DFT results

Pd3Cu7 [C2/m, monoclinic] | MACE-MPA-0 (machine-learned potential) | ΔEf: -0.1 eV atom⁻¹
ZnSe [R3m] | HSE06 | density: 5.172 g/cm3 | mean nearest-neighbour distance: 2.468 angstrom | lattice constant a: 4.028 angstrom | unit cell dimension c: 29.69 angstrom | ⟨dNN⟩ (Se site, 4-fold coordination): 2.469 angstrom [observed: ZnSe (cubic, F-43m): density = 5.26 g/cm³]
CdSnSeTe [P63mc, hexagonal] | HSE06 (remark: doubtful: it includes the strain energy of another functional's geometry) | ΔEf: -0.4 eV atom⁻¹
C2H4N2S2 [P21/c, monoclinic], under 4 GPa pressure | rVV10 | lowest zone-centre optic mode frequency (negative when imaginary): 87.11 cm⁻¹
TaSe5 [Cmcm], +0.5% biaxial strain in the (100) plane | rVV10 | density of states within about 0.4 eV of the Fermi energy: 0.402 states/eV per atom | E_strain: 0.239 meV atom⁻¹ | mean in-plane normal stress in the tension-positive convention: 0.294 GPa
ordered Sn0.6Si0.4 [R3m, rhombohedral], +1.6% uniaxial strain parallel to [11-20] | PBEsol | cell volume per atom: 29 Å³ per atom
V6FeNi6 [R-3m, rhombohedral] | PBE | calculated gap between occupied and unoccupied bands at the sampled k-points (may overestimate the band gap, reported as 0 below 0.1 eV): 0.00 eV
C14H16Ag2N6O8 [P-1, triclinic] | r2SCAN+D3(BJ) (remark: doubtful: two programs disagree under rVV10) | lattice constant a: 7.889 angstrom [observed: a = 8.076, b = 8.084, c = 8.808 Å (153 K, on the paper's own axes)]
Ca2VO4 [I4/mmm, tetragonal] | HSE06 | maximum atom-resolved spin moment: 1.012 μ_B
CdSnAsP [C2, monoclinic], C2 configuration, 67% heteroatomic pairs | r2SCAN | cell volume per atom: 27 Å³ per atom
TiMo7 [Cmmm, orthorhombic], -3% equibiaxial strain in (100) | PBEsol | density of states within about 0.2 eV of the Fermi energy: 0.687 states/eV per atom | E_strain: 43.91 meV atom⁻¹ | mean in-plane normal stress in the tension-positive convention: -15.24 GPa
ordered Mg0.5Zn0.5S [P-4m2, tetragonal], -0.75% equibiaxial strain in (001) | PBEsol | εzz (z normal to the (001) plane): 0.949 %